crystal & space group & case & theory & remark & result & observed \\
\hline
LuYTi2O6 & P4/mmm & - & WC & - & DOS within ~0.2 eV of EF 0.375 states/eV per atom & - \\
In2TeSe & P3m1 & - & MACE-MPA-0+D3(BJ) (machine-learned potential) & - & lowest zone-center optical phonon frequency (negative if imaginary) 15.12 1/cm & - \\
GeSb2Se4 & - & atomically thin sheet, +3.6% in-plane biaxial strain & rev-vdW-DF2 & doubtful & E_vac − EF 5.29 eV & - \\
Hf3S4Se2 & - & atomically thin sheet, +0.75% in-plane biaxial strain & DFT (r2SCAN) & doubtful & E_vac − E_VBM 6.32 eV & - \\
2H-silver indium oxide & - & biaxially strained by -3% in the (0001) plane, cell otherwise fixed & DFT (PBE) & doubtful & hole conductivity effective mass (directional harmonic mean) 1.099 m_e & - \\
In3GaP3As & Pmm2 & biaxially strained by +2.4% in the (001) plane, cell otherwise fixed & PET-OMat-S+D3(BJ) (machine-learned potential) & - & E_strained − E_unstrained 12.00 meV/atom; direction-averaged in-plane stress σip (positive for tension) 3.058 GPa & - \\
Ru3PtTiSi5 & P4mm & - & DFT (PBE) & doubtful & DOS within ~0.2 eV of EF 0.300 states/eV per atom & - \\
SbPbBiO6 & P312 & - & optB86b-vdW & - & effective mass of electrons 0.43 m_e & - \\
Cs2Pb2Cl3Br3 & P-4m2 & ε_biax = +3% in the (001) plane & DFT (PBE) & - & effective mass of electrons 0.28 m_e & - \\
cubic perovskite calcium metastannate & Pm-3m & at 2.5 gigapascals & DFT (PBEsol) & - & a 4.006 Å; ρ 5.339 g/cm^3; mean nearest-neighbour distance 2.169 Å; average nearest-neighbor distance at the 6-coordinate Sn site 2.003 Å & CaSnO3 (Pm-3m) at ambient pressure: a = 3.8 Å (diffraction); CaSnO3 (perovskite type, Pnma) at ambient pressure: density 5.572 g/cm³ (X-ray cell volume) \\
indium(II) selenide & - & atomically thin sheet, uniaxial strain of -1.2% in the sheet plane, transverse to the shortest primitive vector & PBE0@PBE & - & calculated lowest direct band-gap energy E_dir 2.921 eV & - \\
beta-GaSe & P63/mmc & +2.25% shear strain between [1-100] and [0001] & DFT (LDA) & - & effective mass of electrons 0.10 m_e & unstrained GaSe (hexagonal, P63/mmc): electron mass 1.6 m_e (along c) \\
HfRuSe4 & P4/mmm & - & PW91 & - & enthalpy of formation -0.48 eV atom⁻¹ & - \\
L12 MnZn3 & - & - & DFT (PBEsol) & not the ground state & magnetization M 0.57 μ_B/atom & - \\
In4TeSeS2 & P3m1 & - & MACE-MPA-0+D3(BJ) (machine-learned potential) & - & C44 6.65 GPa; Poisson's ratio (Voigt–Reuss–Hill average) 0.289 & - \\
CsPbCl2Br perovskite & P4/mmm & - & PBEsol+D3(BJ) & - & V/N 36.0 Å^3/atom & - \\
SnGeS3Se & P1 & -1.5% biaxial strain in the (001) plane & rSCAN & doubtful & hole conductivity effective mass (directional harmonic mean) 0.962 m_e & - \\
Ruddlesden-Popper Sr2ZrO4 & - & - & BLYP & - & V/N 16.3 Å^3/atom & - \\
LiScAlNbO6 & Pm & - & vdW-DF-cx & doubtful & hole conductivity effective mass (directional harmonic mean) 3.917 m_e & - \\
FeCdIn8 & C222 & [010], [100] shear strain component = +5.4% & DFT (PBE) & - & calculated energy band gap 0.00 eV & - \\
V6AlSb & Pm-3 & ε_biax = -1.5% in the (111) plane & DFT (PBE) & - & DOS within ~0.2 eV of EF 1.439 states/eV per atom; E_strained − E_unstrained 1.797 meV/atom; direction-averaged in-plane stress σip (positive for tension) -2.076 GPa & - \\
HfPtS4 & P2/m & biaxially strained by +1.5% in the (100) plane, cell otherwise fixed & PBE+D3(BJ) & - & hole conductivity effective mass (directional harmonic mean) 0.639 m_e; E_strained − E_unstrained 4.209 meV/atom; direction-averaged in-plane stress σip (positive for tension) 2.333 GPa & - \\
CuCl & - & sheet & DFT (LDA) & - & calculated lowest direct band-gap energy E_dir 1.440 eV & - \\
Li2AgBr3 & C2/m & - & HSE06@PBE & - & calculated energy band gap 3.88 eV & - \\
vanadium(IV) sulfide & - & atomically thin sheet & DFT (PBE) & - & maximum site-projected spin moment 1.157 μ_B & - \\
HfW2TiO8 & P2/m & ε_biax = +1.2% in the (001) plane & DFT (r2SCAN) & - & V/N 11.5 Å^3/atom & - \\
niobium hemicarbide & P-3m1 & - & DFT (r2SCAN) & - & lowest zone-center optical phonon frequency (negative if imaginary) 154.2 1/cm & - \\
LiAgFeTe2 & C2/m & - & RPBE & not the ground state & magnetization M 0.64 μ_B/atom & - \\
HfSi5N8 & Pm & - & GFN1-xTB (tight binding) & - & bulk modulus B0 163 GPa & - \\
Sn2Si3CGe4 & Imm2 & - & PET-OMAD-S (machine-learned potential) & - & V/N 21.2 Å^3/atom & - \\
HfZrNbN3 & Imm2 & +2.25% biaxial strain in the (100) plane & DFT (PBE) & - & DOS within ~0.2 eV of EF 0.370 states/eV per atom; E_strained − E_unstrained 17.94 meV/atom; direction-averaged in-plane stress σip (positive for tension) 10.73 GPa & - \\
SiGe2N4 & P21/m & ε_biax = +1.5% in the (001) plane & HSE06@PBE & - & calculated lowest direct band-gap energy E_dir 4.350 eV & - \\